demicheleite-(Br) (BiSBr) / r2SCAN+D4 / lowest optical phonon frequency 26 cm⁻¹ / highest zone-centre vibrational frequency including the LO shift 305 cm⁻¹ / total hyperbolic bandwidth 150 cm⁻¹ / frequency of the softest polar mode 39 cm⁻¹
CsBF4 (P4/nbm, no. 125) / r²SCAN / magnetization M 0.00 μB per atom
beta-TeI (C2/m, no. 12) / r2SCAN+rVV10 / total (electronic + ionic) dielectric constant 30.1
TlHCO2 (Pnna) / r²SCAN (remark: without LO-TO splitting) / highest Γ-point phonon frequency 2930 cm⁻¹
Na2AgAs (Cmcm, no. 63) / r²SCAN / magnetization M 0.00 μB per atom
TlGeSbO6 (P312, no. 149) / r²SCAN / magnetization M 0.00 μB per atom
AsOBr (P21, no. 4) / r2SCAN+D4 / heat of formation -0.90 eV per atom
ordered PtSe0.25S0.75 (P-4m2, no. 115) / r²SCAN / heat of formation -0.50 eV per atom
Sb(SO4)F (P21/m, no. 11) / r2SCAN+rVV10 / volume 15.4 Å^3/atom
Na7SbS6 (R3, no. 146) / r2SCAN with independent particles and HSE06's gap, where absorption reaches 1 per μm (remark: 0.59 eV above the gap) / threshold energy hν for an absorption coefficient of 1 per micron 2.31 eV
LiCaN (F-43m, no. 216) / HSE06 / calculated electronic band gap 3.36 eV
EuCl5 (Cmmm, no. 65) / r2SCAN+rVV10 / ρ_calc 3.31 g/cc / energy relative to competing phases 114 meV/atom / cohesive energy 3.05 eV per atom / DOS at the Fermi level 1.05 per eV per atom
LaAuBi2 (P4/nmm) / PBE / ρ_calc 11.00 g/cc / energy relative to competing phases 40 meV/atom / cohesive energy 3.74 eV per atom / DOS at the Fermi level 0.41 per eV per atom
SrRh4P3 (P4/mmm, no. 123) / r²SCAN / volume 16.7 Å^3/atom
La3Bi (Pm-3m) / r²SCAN / ρ_calc 7.98 g/cc / energy relative to competing phases 80 meV/atom / cohesive energy 4.13 eV per atom / DOS at the Fermi level 1.23 per eV per atom
ordered Mg0.5Hg0.5CrO4 (C2/m, no. 12) / r2SCAN+rVV10 / magnetization M 0.00 μB per atom
ordered Na0.5Li1.5ZrN2 (P-3m1, no. 164) / HSE06 / calculated min. direct gap 2.66 eV
MoRuSi (Pnma) / r²SCAN / heat of formation -0.40 eV per atom
YZn3P3 (P63/mmc) / DD-r2SCANH with spin-orbit coupling / calculated electronic band gap 0.80 eV
PbLaO2I (Cmcm, no. 63) / HSE06 / heat of formation -2.21 eV per atom
HgInTeCl3 (P21/m, no. 11) / r2SCAN+rVV10 (remark: without LO-TO splitting) / highest Γ-point phonon frequency 272 cm⁻¹
Zn5N2Te2 (C2, no. 5) / r²SCAN / ρ_calc 5.02 g/cc / cohesive energy 2.59 eV per atom
Nowotny–Juza LiZnP / r²SCAN (remark: without LO-TO splitting) / highest Γ-point phonon frequency 377 cm⁻¹ [experiment: highest zone-centre phonon = 363 cm⁻¹ (Raman scattering)]
Bi2Po2Te (R-3m, no. 166) / optB86b-vdW / volume 39.0 Å^3/atom